Computed values

| Compound | Space group | System | experimental value | Theory | Remark | Result |
|---|---|---|---|---|---|---|
| BaFe2I2P2 | Immm | AFM stacking of FM (110) layers | - | PBE | - | maximum spin magnetic moment on a single atom 2.001 μB |
| PbSc2Si | Pmn21 | - | - | PET-OMat-S (machine-learned potential) | - | incompressibility 69 GPa |
| Al2GaInN4 | Pm | +4.5% [001]/[010] shear strain | - | rSCAN | - | theoretical lowest direct bandgap 2.007 eV |
| Cd2HgTe6Zn3 | P3m1 | - | - | PBEsol | - | mh* (harmonic average over directions) 0.137 m₀ |
| Sn3SiO8 | P2/m | - | - | SevenNet-l3i5 (machine-learned potential) | - | formation energy from the elements -1.79 eV/atom |
| perovskite KNiF3 | Pm-3m | - | highest zone-centre phonon = 448 cm⁻¹ (at room temperature, by infrared reflectivity) | CHGNet 0.3.0+D3(BJ) (machine-learned potential) | without LO-TO splitting | maximum zone-center phonon frequency (no LO-TO splitting) 299 cm^-1 |
| Si3Sn | P-4m2 | uniaxial [110] strain of +0.75% | - | GFN1-xTB (tight binding) | without LO-TO splitting | maximum zone-center phonon frequency (no LO-TO splitting) 454 cm^-1 |
| Co2Pd | P4/mmm | - | - | PBEsol | - | atomic volume 15.3 Å³ per atom |